{"formula": "CsCdAuS2", "sg": "Cmme", "case": "on the r2SCAN+rVV10 structure", "xc": "r2SCAN+rVV10 with independent particles and HSE06's gap, where absorption reaches 1 per μm", "remark": "by direct transitions alone, 0.28 eV above the indirect gap", "calculated optical gap [eV]": 3.36, "experimental value": "CsCdAuS2 (orthorhombic): band gap = 3.06 eV"}
{"formula": "LaCuOSe", "sg": "P4/nmm", "case": "on the r2SCAN structure", "xc": "r2SCAN with independent particles and HSE06's gap, where absorption reaches 1 per μm", "calculated optical gap [eV]": 2.85, "experimental value": "band gap = 2.8 eV (direct)"}
{"formula": "bunsenite (NiO)", "case": "on the r2SCAN+U structure", "xc": "r2SCAN+U with independent particles and HSE06's gap, where absorption reaches 1 per μm", "remark": "by direct transitions alone, 0.51 eV above the indirect gap", "calculated optical gap [eV]": 4.99, "experimental value": "band gap = 4.0 eV (rock-salt, approximate, gap for the d states)"}
{"formula": "Tl2CdSnSe4", "sg": "I-42m", "case": "on the r2SCAN+rVV10 structure", "xc": "r2SCAN+rVV10 with independent particles and HSE06's gap, where absorption reaches 1 per μm", "calculated optical gap [eV]": 2.12, "experimental value": "band gap = 1.39 eV (optical)"}
{"formula": "defect chalcopyrite CdIn2Te4", "sg": "I-4", "case": "on the r2SCAN+rVV10 structure", "xc": "G0W0 and the Wannier-Mott model, for the lowest exciton, which may be dark or indirect", "remark": "with the binding by the Wannier–Mott model", "calculated optical gap [eV]": 1.85, "experimental value": "band gap = 1.26 eV"}
{"formula": "Ba3Bi2TeO9", "sg": "P-3c1", "case": "on the r2SCAN structure", "xc": "r2SCAN with independent particles and HSE06's gap, where absorption reaches 1 per μm", "remark": "by direct transitions alone, 0.28 eV above the indirect gap", "calculated optical gap [eV]": 3.38}
{"formula": "LaVO4", "sg": "P21/c", "case": "on the r2SCAN structure", "xc": "r2SCAN with independent particles and HSE06's gap, where absorption reaches 1 per μm", "remark": "by direct transitions alone, 0.10 eV above the indirect gap", "calculated optical gap [eV]": 5.25, "experimental value": "band gap = 3.5 eV (monoclinic monazite, powder)"}
{"formula": "SbSeI", "sg": "Pnma", "case": "on the r2SCAN+rVV10 structure", "xc": "G0W0 and the Wannier-Mott model, for the lowest exciton, which may be dark or indirect", "remark": "with the binding by the Wannier–Mott model", "calculated optical gap [eV]": 2.13, "experimental value": "optical gap = 1.63 eV (optical absorption)"}
{"formula": "Ba2SmInSe5", "sg": "Cmc21", "case": "on the r2SCAN+rVV10 structure", "xc": "G0W0 and the Wannier-Mott model, for the lowest exciton, which may be dark or indirect", "remark": "with the binding by the Wannier–Mott model; 4f levels left out", "calculated optical gap [eV]": 2.37}
{"formula": "potassium red bronze (KMo3O9)", "case": "on the r2SCAN structure", "xc": "G0W0 and the Wannier-Mott model, for the lowest exciton, which may be dark or indirect", "remark": "with the binding by the Wannier–Mott model", "calculated optical gap [eV]": 1.15}
{"formula": "cotunnite (PbCl2)", "sg": "Pnma", "case": "on the r2SCAN+rVV10 structure", "xc": "G0W0 and the Bethe-Salpeter equation, for the lowest exciton, which may be dark or indirect", "remark": "estimated for the indirect exciton, with the direct one at 5.35 eV", "calculated optical gap [eV]": 5.23, "experimental value": "band gap = 4.88 eV (orthorhombic, 298 K)"}
{"formula": "Ba3GeS5", "sg": "Pnma", "case": "on the r2SCAN+rVV10 structure", "xc": "r2SCAN+rVV10 with independent particles and HSE06's gap, where absorption reaches 1 per μm", "remark": "by direct transitions alone, 0.17 eV above the indirect gap", "calculated optical gap [eV]": 3.34, "experimental value": "band gap = 3.0 eV (orthorhombic, single crystal)"}
{"formula": "spinel Fe2GeO4", "case": "on the r2SCAN+U structure", "xc": "r2SCAN+U with independent particles and HSE06's gap, where absorption reaches 1 per μm", "calculated optical gap [eV]": 3.26, "experimental value": "optical gap = 2.3 eV (spinel, single crystal, approximate, optical absorption edge)"}
{"formula": "InSb2Se4Br", "sg": "C2/m", "case": "on the r2SCAN+rVV10 structure", "xc": "G0W0 and the Wannier-Mott model, for the lowest exciton, which may be dark or indirect", "remark": "estimated for the indirect exciton, with the direct one at 1.76 eV, and with the binding by the Wannier–Mott model", "calculated optical gap [eV]": 1.67, "experimental value": "band gap = 1.35 eV (UV-vis diffuse reflectance)"}
{"formula": "vacancy-ordered double perovskite Cs2TeBr6", "case": "on the r2SCAN+rVV10 structure", "xc": "G0W0 and the Bethe-Salpeter equation, for the lowest exciton, which may be dark or indirect", "remark": "estimated for the indirect exciton, with the direct one at 3.27 eV", "calculated optical gap [eV]": 2.95, "experimental value": "optical gap = 2.2 eV (optical)"}
{"formula": "Rb2In2(Te4O10)(TeO3)2", "sg": "P-1", "case": "on the r2SCAN structure", "xc": "G0W0 and the Bethe-Salpeter equation, for the lowest exciton, which may be dark or indirect", "calculated optical gap [eV]": 4.25}
{"formula": "NaCeP2Se6", "sg": "P21/c", "case": "on the r2SCAN+rVV10 structure", "xc": "r2SCAN+rVV10 with independent particles and HSE06's gap, where absorption reaches 1 per μm", "calculated optical gap [eV]": 2.95}
{"formula": "pyrite-type OsS2", "sg": "Pa-3", "case": "on the r2SCAN structure", "xc": "r2SCAN with independent particles and HSE06's gap, where absorption reaches 1 per μm", "remark": "by direct transitions alone, 0.84 eV above the indirect gap", "calculated optical gap [eV]": 1.61, "experimental value": "optical gap = 2.0 eV (300 K, direct)"}
{"formula": "CsGeB3O7", "sg": "Pna21", "case": "on the r2SCAN structure", "xc": "G0W0 and the Bethe-Salpeter equation, for the lowest exciton, which may be dark or indirect", "calculated optical gap [eV]": 7.02, "experimental value": "band gap = 5.76 eV"}
{"formula": "Cs3Sb2I9", "sg": "P-3m1", "case": "on the r2SCAN+rVV10 structure", "xc": "G0W0 and the Wannier-Mott model, for the lowest exciton, which may be dark or indirect", "remark": "with the binding by the Wannier–Mott model", "calculated optical gap [eV]": 2.28, "experimental value": "band gap = 2.05 eV (layered perovskite)"}
{"formula": "CaZnOS", "sg": "P63mc", "case": "on the r2SCAN structure", "xc": "r2SCAN with independent particles and HSE06's gap, where absorption reaches 1 per μm", "calculated optical gap [eV]": 4.07, "experimental value": "band gap = 4.27 eV (powder, diffuse reflectance)"}
{"formula": "K2ZnSn2Se6", "sg": "P4/ncc", "case": "on the r2SCAN+rVV10 structure", "xc": "G0W0 and the Bethe-Salpeter equation, for the lowest exciton, which may be dark or indirect", "remark": "estimated for the indirect exciton, with the direct one at 2.82 eV", "calculated optical gap [eV]": 2.75, "experimental value": "K2ZnSn2Se6 (tetragonal): band gap = 1.71 eV"}
{"formula": "zinc-blende AlAs", "sg": "F-43m", "case": "on the r2SCAN structure", "xc": "r2SCAN with independent particles and G0W0's gap, where absorption reaches 1 per μm", "remark": "by direct transitions alone, 0.78 eV above the indirect gap", "calculated optical gap [eV]": 3.23, "experimental value": "band gap = 2.17 eV (298 K)"}
{"formula": "Ca12Al14O33", "sg": "I-4", "case": "on the r2SCAN structure", "xc": "G0W0 and the Bethe-Salpeter equation, for the lowest exciton, which may be dark or indirect", "calculated optical gap [eV]": 3.36, "experimental value": "Ca12Al14O33 (I-43d): optical gap = 5.0 eV (approximate value, undoped insulating)"}